Computed values

Task: estimate the HSE06 result for monoclinic Cu2NaKTe2 in C2/m, #12.
Answer: theoretical band gap 1.58 eV

Task: estimate the r²SCAN result for orthorhombic Al2GaP3 in Immm, #71.
Answer: theoretical band gap 0.00 eV

Task: estimate the WC result for hexagonal Al4Cu in P-6m2, #187.
Answer: theoretical band gap 0.00 eV

Task: estimate the r2SCAN+SOC result for Mn3Pb in Pm-3m (remark: not the ground state).
Answer: theoretical band gap 0.00 eV

Q: What does PBE0 give for LiBiTi2O6 in P4mm?
A: The theoretical band gap is 4.74 eV.

Task: estimate the DD-RSH-CAM result for trigonal NbLiO3.
Answer: theoretical band gap 6.09 eV
Experiment gives it a band gap of 4.2 eV (trigonal, single crystal).

Task: estimate the GGA-PBEsol result for rhombohedral Al3MoY2 in R-3m, #166.
Answer: theoretical band gap 0.00 eV

Q: What does GW (G0W0@HSE06) give for Sn2HfSiO6 in R3 (-1% biaxial strain in the (0001) plane)?
A: The theoretical band gap is 3.55 eV.

Task: estimate the GW (G0W0@HSE06) result for stannite Cu2CdSiTe4 in I-42m (+1% biaxial strain in the (110) plane).
Answer: theoretical band gap 1.11 eV

Task: estimate the HSE06 result for rhombohedral Al5N3As2 in R3m, #160.
Answer: theoretical band gap 0.00 eV

Q: What does HSE06 give for rhombohedral Ga2Sc2Y3N7 in R-3m, #166?
A: The theoretical band gap is 1.43 eV.

Task: estimate the HSE06 result for orthorhombic ZnLa2Si in Amm2, #38 (lattice parameters set to La2AlSi values).
Answer: theoretical band gap 0.00 eV

Q: What does WC give for rhombohedral In2AgSr in R3m, #160?
A: The theoretical band gap is 0.00 eV.

Task: estimate the AM05 result for tetragonal Ga2SrTe4 in I422, #97.
Answer: theoretical band gap 0.44 eV
When Ga2SrTe4 (I4/mcm) is measured, the band gap is 0.93 eV (powder, 295 K, diffuse reflectance).

Task: estimate the GW (G0W0@HSE06) result for HfRuIrAl in F-43m (+1% uniaxial strain along [111]).
Answer: theoretical band gap 0.72 eV

Q: What does LDA give for orthorhombic KPS3 in Immm, #71?
A: The theoretical band gap is 1.28 eV.

Q: What does evGW0@PBEsol give for LiNbO3-type TiMgO3?
A: The theoretical band gap is 6.19 eV.
Experimentally, TiMgO3 (R-3) has a band gap of 3.7 eV (298 K).

Q: What does HSE06 give for monoclinic Mo2TiZrSi4 in Pm, #6?
A: The theoretical band gap is 0.00 eV.

Q: What does DD-r2SCANH give for tetragonal Al2MgSe4 in I-42m, #121?
A: The theoretical band gap is 3.80 eV.

Task: estimate the HSE06 result for hexagonal ZnMo4SiC2 in P-6m2, #187.
Answer: theoretical band gap 0.00 eV

Task: estimate the rVV10 result for rhombohedral ZrAg2Cl6 in R-3, #148 (biaxial ε_∥ = -2%, (0001) plane).
Answer: theoretical band gap 2.49 eV

Q: What does HSE06 give for monoclinic Y2LaCs3S6 in Cm, #8?
A: The theoretical band gap is 3.36 eV.

Task: estimate the HSE06 result for cubic Ba4PoTe3 in Pm-3m, #221.
Answer: theoretical band gap 2.25 eV

Task: estimate the HSE06+D3(BJ) result for monoclinic PtSeSO8 in Cm, #8 (biaxial ε_∥ = -1.6%, (010) plane).
Answer: theoretical band gap 3.64 eV

Task: estimate the HSEsol result for tetragonal Rh4FeGe3 in P4/mmm, #123.
Answer: theoretical band gap 0.00 eV

Q: What does HSE06 give for tetragonal In2Cu2Sr in I4/mmm, #139?
A: The theoretical band gap is 0.00 eV.

Task: estimate the r2SCAN0 result for monoclinic AuNaO2 in C2/m, #12.
Answer: theoretical band gap 4.01 eV

Q: What does optB88-vdW give for rhombohedral Ge5SSe2Te2 in R3m, #160?
A: The theoretical band gap is 0.27 eV.

Task: estimate the HSE06 result for Na2Ca2SbBi in P4mm.
Answer: theoretical band gap 1.34 eV

Task: estimate the HSE06+D3(BJ) result for 3R-MoSe2 in R3m, #160 (uniaxial [11-20] strain of -0.75%).
Answer: theoretical band gap 1.39 eV
Experiment gives MoSe2 (R3m) an optical gap of 1.54 eV (nanostructure, 1 layer, photoluminescence).

Task: estimate the LDA result for In3AlAs2Sb2 in P3m1 (at 2 GPa).
Answer: theoretical band gap 0.00 eV

Q: What does HSE06 give for triclinic AlRbBr6 in P1, #1?
A: The theoretical band gap is 3.42 eV.